Computed values

At the DFT-PBEsol level, MnZn2S3 (manganese zinc sulfide) (I-4m2) shows a volume of 19.3 Å³ per atom. At the DFT (LDA) level, Pt2InAs (platinum indium arsenide) (Pmn21) shows a lattice constant a of 3.696 Å, a lattice constant b of 6.235 Å, a lattice constant c of 6.060 Å, a density of 13.79 g/cm³ and a mean distance to the nearest neighbour of 2.558 Å. According to MACE-MPA-0 (machine-learned potential), CrTaO4 (Cmmm) (remark: without LO-TO splitting) has a highest zone-center phonon frequency of 793 cm⁻¹. At the DFT-PBEsol level, Si2GeO6 (C222) shows a calculated smallest direct gap of 4.656 eV. At the DFT-PBE level, CuBiOTe (P4/nmm) shows a volume of 20.1 Å³ per atom. According to DFT-r2SCAN, ZrPN3 (Amm2) has an elastic Debye temperature of 562.0 K. According to DFT-PBE, Y3Al2BN6 (P3m1) (on the lattice of In3Al2BN6) has a hole mass (harmonic mean over directions) of 1.339 m_e. At the EAM (force field) level, CoPt3Ni2 intermetallic (C2/m) (+1.5% biaxial strain in (001), no Poisson relaxation) shows an energy relative to the unstrained cell of 8.172 meV/atom and a mean in-plane stress, positive in tension of 6.667 GPa. According to HSE06@PBE, La3Al3N2O6 (Cm) has a calculated smallest direct gap of 3.804 eV. At the SevenNet-0 (machine-learned potential) level, PbBi2SnO6 (P4/mmm) shows a lowest optical phonon at the zone centre (negative if imaginary) of -200.1 cm⁻¹. At the SCAN level, Sr2FeCuO6 (strontium iron copper oxide) (Fm-3m) shows a density of states within about 0.2 eV of the Fermi level of 0.325 states/eV per atom, a spin polarisation near the Fermi level of -75.20 % and a largest spin moment on one atom of 2.505 μB. At the DFT-PBEsol level, chromium(II,III) fluoride (C2/c) shows a largest spin moment on one atom of 2.923 μB. In the lab, it shows an ordered moment of 3.59 μB (for Cr, 2 K, neutron powder diffraction). At the DFT-PBE level, CoCuAl3 (P3m1) shows a lattice constant a of 4.081 Å, a lattice constant c of 4.941 Å, a density of 4.740 g/cm³ and a mean distance to the nearest neighbour of 2.434 Å. At the DFT (LDA) level, ordered Si0.125Ge0.875 (P-43m) shows a volume of 21.5 Å³ per atom. According to DFT-PBEsol, ordered Zn0.875Hg0.125Se0.75Te0.25 (Amm2) has a density of 5.894 g/cm³, a mean distance to the nearest neighbour of 2.473 Å, a lattice constant a of 4.104 Å, a lattice constant b of 16.40 Å, a lattice constant c of 11.62 Å and a mean distance from the Zn site to its 4 nearest neighbours of 2.497 Å. At the DFT-PBE level, ordered Al0.75In0.25P (Amm2) (uniaxial strain ∥ [100]: +0.75%) shows a calculated smallest direct gap of 1.551 eV. At the DFT-PBEsol level, ScTaV2Re2 intermetallic (Imm2) shows a longest distance from Sc to its first shell of neighbours of 3.153 Å. At the DFT-r2SCAN level, ScTaO4 (I-4m2) (+3% uniaxial strain along [100]) shows a volume of 13.4 Å³ per atom. At the rSCAN level, YSc intermetallic (P-6m2) (uniaxial strain ∥ [0001]: +1.5%) shows a density of states within about 0.2 eV of the Fermi level of 1.856 states/eV per atom and a mean Fermi velocity of 2.596 10⁵ m/s. At the DFT-PBE level, SrPbNb2O6 (strontium lead niobium oxide) (P4/mmm) (uniaxial strain ∥ [001]: +2%) shows a mean transverse strain of -0.482 %. At the DFT-PBEsol level, Zr3W2Si3 (P63/mcm) shows a volume of 16.7 Å³ per atom. At the DFT-PBEsol level, BiSbSeTe2 (Cm) shows a volume of 30.9 Å³ per atom. At the DFT (LDA) level, PbGe4S5 (I4/mmm) (constrained to the PbSn4S5 lattice) shows a calculated band gap of 0.20 eV. According to DFT-PBE, Pb2Ti2P3Cl3 (P-6m2) (at a pressure of 1 GPa) has a volume of 20.8 Å³ per atom. At the MACE-MPA-0+D3(BJ) (machine-learned potential) level, Hf5S9Se (P3m1) shows a bulk modulus of 43 GPa. At the DFT-PBEsol level, In2Ga4As5Sb (P3m1) (uniaxial strain ∥ [11-20]: -1%) shows a volume of 25.5 Å³ per atom. At the rigid-ion Morse (force field) level, Mg2GeSiO6 (R3) (R3 order with 75% unlike pairs) shows a volume of 9.5 Å³ per atom. At the DFT-PBE level, Ni3Cu intermetallic (P-6m2) shows a density of states within about 0.2 eV of the Fermi level of 1.497 states/eV per atom, a mean Fermi velocity of 2.155 10⁵ m/s, a spin polarisation near the Fermi level of -75.49 % and a largest spin moment on one atom of 0.670 μB. According to DFT-r2SCAN, hcp Pt (P63/mmc) (remark: doubtful) has a density of states at the Fermi level of 1.408 states/eV per atom and an energy relative to the fcc structure of 54.74 meV/atom. According to SevenNet-l3i5 (machine-learned potential), Ba2ScBiO6 (barium scandium bismuth oxide) (P4/mmm) (remark: without LO-TO splitting) has a highest zone-center phonon frequency of 570 cm⁻¹. At the PET-OMat-S+D3(BJ) (machine-learned potential) level, ordered In0.4Al0.6As0.8Sb0.2 (R3m) shows a bulk modulus of 60 GPa. At the MS2 level, gamma-HMnO2 (P21/c) (at 16 GPa) shows a mean electron effective mass of 1.71 electron masses.